[rSCAN] tetragonal BaAuAgGe2 (I-4m2) (remark: doubtful: it includes the strain energy of another functional's geometry): formation energy = -0.4 eV per atom
[DFT-PBEsol] monoclinic Rb2AsSnH (P21/m): elastic Debye temperature = 155.0 K
[PET-OMAD-S+D3(BJ) (machine-learned potential)] monoclinic SnSiSSe3 (P21/m) (remark: doubtful: it relaxed to a cell whose proportions differ from the given one's by over 8%): lowest optical phonon at the zone centre (negative if imaginary) = 49.65 cm⁻¹
[DFT-PBEsol] cubic NaPrRuH6 (F-43m): lattice constant a = 7.095 Å, density = 5.040 g/cm³, mean distance to the nearest neighbour = 1.885 Å
[PBEsol+DMFT] orthorhombic V2AlB2 (Cmmm): largest lasting moment of a d shell in the paramagnet = 0.408 μB, largest instantaneous moment of a d shell = 1.843 μB, mass enhancement of the quasiparticles = 1.357
[DFT-HSE06] monoclinic Sn3Si3N8 (Pm): mean electron effective mass = 0.32 electron masses
[DFT-PBEsol] Y3P2 (R-3m): formation energy = -1.3 eV per atom
[r²SCAN+D3(BJ)] monoclinic C18H16S2 (P21/c), under 4.5 GPa pressure (remark: without LO-TO splitting): highest zone-center phonon frequency = 3258 cm⁻¹
[DFT-HSE06] cubic Mn3Ge (Pm-3m), moments aligned ↑↑↓: calculated band gap = 0.0 eV [experiment: Mn3Ge (phase not stated): band gap = 0 eV (a metal, no gap)]
[GW (G₀W₀@r²SCAN)] monoclinic Y4Hf3Zr3O18 (Cm), under 2.5 GPa pressure: calculated band gap = 4.5 eV
[r²SCAN+D3(BJ)] NbW2S6 (Cm) (remark: doubtful: the average over energy may be far from the value at the Fermi level itself, and can even change the other way): density of states within about 0.2 eV of the Fermi level = 0.306 states/eV per atom
[evGW@r²SCAN] cubic Ba3CaS4 (Pm-3m): calculated band gap = 4.0 eV
[r²SCAN+rVV10] rhombohedral CdMgSeTe (R3m): mean electron effective mass = 0.16 electron masses
[DFT-r2SCAN] tetragonal VFe8 (I4/mmm), biaxially strained by -1.5% in the (001) plane (remark: doubtful): net magnetic moment = 1.9 μB per atom
[PET-OMat-S (machine-learned potential)] orthorhombic BaSr2Zn4 (Immm): formation energy = -0.2 eV per atom
[DFT-r2SCAN] VRuCoGa (F-43m): density = 9.182 g/cm³, mean distance to the nearest neighbour = 2.545 Å, lattice constant a = 5.877 Å, mean distance from the Ru site to its 8 nearest neighbours = 2.545 Å
[DFT-PBEsol] monoclinic BaBiO3 (C2/m) (remark: doubtful: the gap is so narrow that the bands may be crossed or inverted): calculated band gap = 0.0 eV
[DFT-r2SCAN] monoclinic Sr3WO6 (C2/m), biaxially strained by +2% in the (010) plane: mean electron effective mass = 1.00 electron masses
[PET-OMAD-S (machine-learned potential)] rhombohedral In4Al3P4Sb3 (R3m): bulk modulus = 58 GPa
[r²SCAN+D3(BJ)] triclinic C22H18Cl2N2Pd (P-1), under 4 GPa pressure: volume = 9 Å³ per atom [experiment: C22H18Cl2N2Pd (P-1) at ambient pressure: volume = 10.53 Å³/atom (200 K, diffraction)]
[PBEsol+DMFT] rhombohedral VMn3Se6 (R-3), biaxially strained by -0.8% in the (0001) plane: calculated band gap = 0.0 eV
[LAK] Ca2RhZnO6 (C2/m), at 5 GPa: net magnetic moment = 0.3 μB per atom
[PET-MAD-S 1.6 (machine-learned potential)] orthorhombic Ge4S3Te (Amm2): formation energy = -0.1 eV per atom
[DFT-r2SCAN] Sr4Ti3O10 (I4/mmm): calculated band gap = 2.3 eV [experiment: Sr4Ti3O10 (I4/mmm): band gap = 3.39 eV (film, 49.3 nm, in the basal plane, ellipsometry and reflectivity)]